Computed values

Crystal & Symmetry & Case & Functional & Remark & Volume [Å³ per atom] & observed \\
\hline
tetragonal NaLaHf$_{2}$O$_{6}$ & I-42m & - & MACE-MPA-0 (machine-learned potential) & - & 13.5 & - \\
rhombohedral LaY$_{2}$ScO$_{6}$ & R3 & - & MACE-MPA-0 (machine-learned potential) & - & 14.6 & - \\
La2AgInSb4 & P-4m2 & at 3 GPa & DFT (r2SCAN) & - & 26.8 & - \\
chalcopyrite zinc silicon arsenide & I-42d & (001) plane strained biaxially by -1% & DFT (PBEsol) & - & 21.2 & - \\
tetragonal InGaPAs & P-4m2 & (110) plane strained biaxially by -2.4% & PET-OMat-S (machine-learned potential) & - & 24.4 & - \\
tetragonal Ba$_{2}$ZrSnO$_{6}$ & P4/mmm & -0.5% uniaxial strain parallel to [100] & DFT (r2SCAN) & - & 14.5 & - \\
gamma-silicon nitride & Fd-3m & (001) plane strained biaxially by +1% & DFT (PBEsol) & - & 8.4 & unstrained Si3N4 (P63/m): volume = 10.40 Å³/atom (295 K, diffraction) \\
hexagonal Ni$_{7}$Al$_{2}$Ga$_{2}$ & P-6m2 & - & DFT (PBE) & - & 12.5 & - \\
tetragonal La$_{3}$Ti$_{2}$N$_{3}$O$_{4}$ & I-4m2 & -2% uniaxial strain parallel to [110] & DFT (PBE) & - & 13.4 & - \\
rhombohedral CuNbO$_{3}$ & R-3c & - & DFT (PBEsol) & - & 10.9 & CuNbO3 (C2/m): volume = 13.54 Å³/atom (diffraction) \\
orthorhombic BaSi$_{6}$N$_{8}$ & Imm2 & (100) plane strained biaxially by -0.5% & DFT (r2SCAN) & - & 11.9 & - \\
orthorhombic WO$_{2}$ (tungsten dioxide) & Cmcm & - & DFT (PBE) & - & 9.8 & WO2 (P21/c): volume = 11.09 Å³/atom (diffraction) \\
zincblende mercury selenide & - & P = 1 GPa & Stillinger-Weber (force field) & - & 27.6 & HgSe (F-43m) at ambient pressure: volume = 27.98 Å³/atom (diffraction) \\
KO4I & F-43m & - & PBE+D3 & - & 23.3 & KO4I (I41/a): volume = 17.49 Å³/atom (diffraction) \\
t-selenium & - & -2% uniaxial strain parallel to [0001] & r2SCAN+rVV10 & doubtful: it relaxed to a cell whose proportions differ from the given one's by over 8% & 27.1 & unstrained Se (P3121): volume = 27.26 Å³/atom (diffraction) \\
Hg2SeTe & P-4m2 & -3% uniaxial strain along [001] & Stillinger-Weber (force field) & - & 30.6 & - \\